PBE predicts that Cd5Se4Te (F222, orthorhombic) has an atomic volume of 31 Å³/atom.

PET-OMat-S+D3(BJ) (machine-learned potential) gives defect chalcopyrite CdAl2Te4 (I-4) an atomic volume of 32 Å³/atom.

LDA predicts that PbGeSe2 (Pmc21, orthorhombic) has an atomic volume of 24 Å³/atom.

PET-OMAD-S+D3(BJ) (machine-learned potential) predicts that GaAs (gallium monoarsenide) has an atomic volume of 22 Å³/atom. Experiment gives GaAs (F-43m) a volume of 22.59 Å³/atom (diffraction).